ordered Ge0.25Sn0.625Si0.125 (#35), +3% biaxial strain in the (001) plane, other dimensions held by PBEsol → average DOS within approximately ±0.2 eV of the Fermi level 0.134 states/eV per atom, strain energy per atom 18.36 meV per atom, mean in-plane normal stress in the tension-positive convention 2.907 GPa
Nb2MoZn (P4/mmm), -1.5% uniaxial strain along [110] by rSCAN → average DOS within approximately ±0.2 eV of the Fermi level 0.454 states/eV per atom
MnAlSi (I4/mmm) by PET-OMat-S (machine-learned potential) → enthalpy of formation -0.31 eV per atom
MgAl2SiO6 (#148) by MACE-MPA-0 (machine-learned potential) → average volume per atom 9.2 Å³/atom
PdRhIn2 (Fm-3m) by BEEF-vdW (remark: without LO-TO splitting) → highest optical phonon frequency at Γ 146 cm-1
MnP-type nickel monosilicide (#62), +1% biaxial strain in the (100) plane by r²SCAN → strain energy per atom 2.324 meV per atom, mean in-plane normal stress in the tension-positive convention 2.899 GPa
ordered Cs1.5K0.5Se (#115) by PBEsol0 → theoretical minimum direct band gap 3.264 eV
YRu2GeP (I4mm) by AM05 → average volume per atom 16.2 Å³/atom
SrSc2O4 (Fd-3m), on the lattice of CaSc2O4 by r²SCAN → average nearest-neighbor distance 2.128 Å, ⟨dNN⟩ (Sr site, 4-fold coordination) 2.270 Å
ordered Cd0.5Zn0.5Se0.5Te0.5 (#24), at 2 GPa by HSE06 → average volume per atom 27.8 Å³/atom
Rb2PbSe2O8 (#166) by r²SCAN (remark: without LO-TO splitting) → highest optical phonon frequency at Γ 905 cm-1
ceria (cerium(IV) oxide), +0.8% uniaxial strain along [110] by PBEsol → theoretical minimum direct band gap 2.038 eV; vs experimental value: unstrained CeO2 (cubic fluorite, Fm-3m): smallest direct gap = 3.27 eV (powder, UV-vis absorption)
V2MoCr (#225), +1.5% uniaxial strain along [110] by HISS → lowest zone-centre optic mode frequency (negative when imaginary) 234.1 cm-1
Na2YInO4 (#10) by r²SCAN → effective mass of electrons 0.34 mₑ
IrPtCuAl (Pmmm) by HSE06 → enthalpy of formation -0.63 eV per atom
Cu2SiS2Se (Imm2) by HSE06 → average volume per atom 18.9 Å³/atom
Ta3Nb3Ru2 (I4mm) by HSE06 → average volume per atom 16.7 Å³/atom
Ti2ZnGa (#139) by PBEsol (remark: without LO-TO splitting) → highest optical phonon frequency at Γ 282 cm-1
Na2SrI4 (#12) by MS1 → theoretical minimum direct band gap 4.528 eV
Ti3Ni2Ga (#123), on the lattice of Sc3Ni2Ga by PBEsol → net magnetization 0.15 μB per atom
Ru3Zn (#139) by PBEsol → average volume per atom 13.3 Å³/atom
gallium monosulfide (#166) by PBEsol+D3 → theoretical minimum direct band gap 1.507 eV; vs experimental value: GaS (3-layer polytype, R-3m): band gap = 2.55 eV (film, room-temperature photoluminescence)
zinc orthosilicate-III by r²SCAN+D4 → theoretical band gap Eg 3.40 eV; vs experimental value: Zn2SiO4 (willemite, R-3): band gap = 5.4 eV
C38-type manganese aluminum germanide, at 10 GPa by r²SCAN+rVV10 → average DOS within approximately ±0.2 eV of the Fermi level 0.287 states/eV per atom, spin polarization P close to the Fermi level 34.21 %, maximum local spin moment 2.347 μB; vs experimental value: MnAlGe (Cu2Sb type, P4/nmm) at ambient pressure: ordered moment = 1.7 μB (for Mn, M(I) site)
Nb2CuSn (#123) by r²SCAN → enthalpy of formation -0.09 eV per atom
ZnLuNO (#51) by HSE06 → theoretical band gap Eg 2.18 eV
CoAlGe (#129), +2% biaxial strain in the (110) plane, other dimensions held by HSE06 → net magnetization 0.27 μB per atom
Zr2Co2NiPd (C2/m) by r²SCAN → enthalpy of formation -0.27 eV per atom
Pb3CdTe4 (#47) by r²SCAN → longest Cd bond length in the first coordination shell 3.238 Å
F (Fmmm), at 1 GPa by PBEsol+D3 (remark: without LO-TO splitting) → highest optical phonon frequency at Γ 1000 cm-1
Sb2SiO5 (#36) by r²SCAN (remark: doubtful: it relaxed to a cell whose proportions differ from the given one's by over 8%) → hole conductivity effective mass (directional harmonic mean) 2.870 mₑ, largest normal-mode wavenumber at the simulation cell's Brillouin-zone center 1040 cm-1
W6GeSi2 (#189) by PBEsol → average volume per atom 14.7 Å³/atom